Simulation summary

Formula, Symmetry, Case, Theory, Remark, Result, experiment
orthorhombic GaAlP2, "Pmc21, No. 26", "(010) surface, 20.0 Å thick film", r²SCAN, -, specific surface energy 0.94 J m-2, -
monoclinic BiSbSeTe2, "C2/m, No. 12", "two-dimensional crystal, number of layers: 1", PBE+D3(BJ), -, ionization energy 5.07 eV, -
In2NAs, P3m1, "(11-20) surface, 5.8 Å film", PET-OMat-S (machine-learned potential), -, specific surface energy 0.37 J m-2, -
rhombohedral Zr3N2, "R-3c, No. 167", "(0001) surface, 5.2 Å thick film", PBEsol, -, specific surface energy 2.61 J m-2, -
monoclinic Hf4ZrSe10, "C2/m, No. 12", "two-dimensional crystal, 2 layers thick", r²SCAN+D3(BJ), -, ionization energy 5.89 eV, -
AlN, F-43m, "(110) surface, 9.3 Å film", LDA, -, ionization energy 5.88 eV, "AlN (P63mc): ionisation energy 9.5 eV (air-exposed epitaxial film, unchanged after sputter and anneal, synchrotron ARUPS)"
monoclinic MoSi5C6, "Cm, No. 8", "point defect B_C (site 6 of 6), 1 out of 18", r²SCAN, -, N(E) within ~0.4 eV of E_F 0.202 states/eV per atom, -
rock-salt CaTe, "Fm-3m, No. 225", "(001) surface, 15.7 Å thick film", PBEsol, -, specific surface energy 0.35 J m-2, -
tetragonal SrPd2As2, "P4/nmm, No. 129", "(100) surface, 4.5 Å thick film", optB86b-vdW, -, N(E) within ~0.2 eV of E_F 0.743 states/eV per atom, -
orthorhombic WNbO4, "Cmmm, No. 65", "(010) surface, 10.6 Å thick film", PBE, -, N(E) within ~0.2 eV of E_F 0.452 states/eV per atom, -
wurtzite GaP, -, "(11-20) surface, 7.8 Å thick film", HSE06@PBE, -, calculated band gap E_g 2.44 eV, "GaP (P63mc): band gap 2.19 eV (nanostructure, film, 10 K, photoluminescence excitation)"
rhombohedral AgCl, "R-3m, No. 166", "point defect O_Cl, biaxial ε_∥ = +2.4% on (111), doping level 1/16", r²SCAN, doubtful: it includes the strain energy of another functional's geometry, substitution energy 1.88 eV, -
monoclinic Cd2HgTe3, "Pm, No. 6", -, PBEsol+D3, -, atomic volume 33.5 Å^3/atom, -
rhombohedral NaLiTaNbO6, "R3, No. 146", "point defect K_Na, 1 out of 4", HSE06@PBE, -, calculated width of the largest electronic gap close to E_F 4.975 eV; calculated energy gap between occupied and unoccupied states 4.975 eV, -
orthorhombic Ag2O3, "Fdd2, No. 43", "(010) surface, 9.6 Å thick film", PBE, doubtful: it includes the strain energy of another functional's geometry, specific surface energy 0.96 J m-2, -
polar orthorhombic HfO2, "Pca21, No. 29", "(100) surface, 10.5 Å thick film", PBEsol, doubtful: it includes the strain energy of another functional's geometry, specific surface energy 1.57 J m-2, -
monoclinic LiYO2, -, "point defect Li_Y⁰, 32-atom supercell, referenced to the pure elements", SCAN, doubtful: it includes the strain energy of another functional's geometry, defect formation energy 9.42 eV, -
monoclinic YSbO4, "P2/c, No. 13", -, PBE, -, volumetric mass density 5.859 g/cm3; mean NN distance 2.025 angstrom; a 5.149 angstrom; lattice constant b 5.666 angstrom; c 5.370 angstrom; conventional unit cell angle β 96.36 °, -
orthorhombic CdSb2, "Pna21, No. 33", "(100) surface, 11.3 Å thick film", PBE+D3(BJ), doubtful: it includes the strain energy of another functional's geometry, specific surface energy 0.40 J m-2, -
cubic Rb3Bi, Fm-3m, -, r²SCAN, -, ΔE_f -0.47 eV/atom, -
SnGeSe4, P2/m, "sheet, 1 layer", PBE+D3(BJ), -, ionization energy 5.72 eV, -
B31 NiSi, -, "(001) surface, 11.0 Å thick film", r²SCAN, -, specific surface energy 2.06 J m-2, -
CaMg9Co2, P6/mmm, -, PBEsol, -, N(E) within ~0.4 eV of E_F 0.712 states/eV per atom, -
orthorhombic Pb4HfZrSn2O12, "Amm2, No. 38", -, AM05, -, hole effective mass (harmonic mean over directions) 0.650 m_e, -
Zr4NbC3N2, Imm2, -, r²SCAN, doubtful, ΔE_f -1.38 eV/atom, -
monoclinic K4NiPdAs4, "C2/m, No. 12", -, PBE, doubtful: it includes the strain energy of another functional's geometry, K2NiAs2–K2PdAs2 mixing energy (Cmcm endmembers as reference) -1.495 meV/atom, -
C54 TiSi2, Fddd, "W substituting for Ti, 1 in 12", LDA, -, N(E) within ~0.4 eV of E_F 0.327 states/eV per atom, -
orthorhombic GeSiO4, "C2221, No. 20", "(110) surface, 5.1 Å thick film", LDA, -, specific surface energy 0.80 J m-2, -
tetragonal W7Mo, "P-4m2, No. 115", "point defect V_Mo⁰, supercell of 32 atoms", PBEsol, -, N(E) within ~0.4 eV of E_F 0.533 states/eV per atom, -
rock-salt PbSe, -, "(110) surface, 13.1 Å thick film", PBE, -, calculated band gap E_g 0.80 eV, bulk PbSe (Fm-3m): band gap 0.28 eV (300 K)
K2SeBr6, I4/mmm, -, PET-OMat-S (machine-learned potential), -, atomic volume 34.2 Å^3/atom, K2SeBr6 (Fm-3m): volume 30.91 Å³/atom (diffraction)
monoclinic Sn5S7Se3, "Cm, No. 8", "two-dimensional crystal, 2 layers thick", PBE+D3(BJ), doubtful, ionization energy 6.12 eV, -